Simulation summary

## GdCuO₂, (11-20) film, thickness ≈ 7 Å, indices referred to the ordered cell, Co substituted for the outermost Gd
HISS results
calculated band gap: 2.6 eV

## tetragonal Mn₃B₂ (P4/mbm)
hybrid DFT (HSE06) results
calculated band gap: 0.0 eV

## tetragonal YScSb(1 0 0) surface (P4/nmm), 6.4 Å thick film
HSE03 results
calculated band gap: 0.0 eV

## wurtzite indium arsenide
DFT (r2SCAN) results
remark: doubtful: the gap is so narrow that the bands may be crossed or inverted
calculated band gap: 0.1 eV
experiment: InAs (wurtzite, P63mc): band gap 0.48 eV (nanostructure, 10 K, polarized photocurrent spectroscopy)

## orthorhombic Rb₂CuTaSe₄(0 1 0) surface (Fddd), 17.3 Å thick film
hybrid DFT (HSE06) results
calculated band gap: 2.2 eV

## orthorhombic VRh₂Pt(1 0 0) surface (Ama2), 4.3 Å thick film
HISS results
calculated band gap: 0.0 eV

## rhombohedral LaTlSeTe (R3m)
hybrid DFT (HSE06) results
calculated band gap: 1.9 eV

## trigonal LiTiTe₂ (P3̄m1)
DFT-PBEsol results
calculated band gap: 0.0 eV

## cubic RuPdGa₂(1 1 0) surface (Fm3̄m), 8.5 Å thick film
HSEsol results
calculated band gap: 0.0 eV

## D019 Fe₃Ge(101̄1) surface (P6₃/mmc), 9.0 Å thick film
optPBE-vdW results
calculated band gap: 0.0 eV

## tetragonal FeCuO (P4/nmm)
PBEsol+DMFT results
remark: not the ground state
calculated band gap: 0.0 eV

## monoclinic Y₃Cu₂Zn₄(1 1 0) surface (C2/m), 7.9 Å thick film
r2SCAN+SOC results
calculated band gap: 0.0 eV

## orthorhombic CaScInO₄ (Cmc2₁)
evGW@r2SCAN results
calculated band gap: 5.8 eV

## hexagonal Y₃NiIn₃Sn₂(101̄0) surface (P6̄2m), 6.5 Å thick film
DFT-PBEsol results
calculated band gap: 0.0 eV

## ZrSn3S7Se (Pm)
GW (G0W0 from PBE) results
calculated band gap: 1.2 eV

## ScNiP (Pnma), (001) surface, 10.5 Å film
DFT (r2SCAN) results
calculated band gap: 0.0 eV

## Heusler TiPd₂Sn(1 1 0) surface, 9.0 Å thick film
hybrid DFT (HSE06) results
calculated band gap: 0.0 eV

## Pd3C (P6322)
LAK results
calculated band gap: 0.0 eV

## triclinic GeSi₇C₂ (P1)
hybrid DFT (HSE06) results
remark: doubtful
calculated band gap: 0.4 eV

## rhombohedral LaAu₄AgGa₂(112̄0) surface (R3̄m), 11.1 Å thick film
HSEsol results
calculated band gap: 0.0 eV

## YRh2Zn4 (P42/mnm), (100) surface, 3.7 Å film
optB88-vdW results
calculated band gap: 0.0 eV

## SrTiF6 (Fm-3m)
HISS results
calculated band gap: 8.3 eV

## monoclinic BaZnCdGa₂ (C2)
hybrid DFT (HSE06) results
calculated band gap: 0.0 eV

## monoclinic Zr₂Pt₂Ga(1 0 0) surface (C2/c), 8.8 Å thick film
hybrid DFT (HSE06) results
calculated band gap: 0.0 eV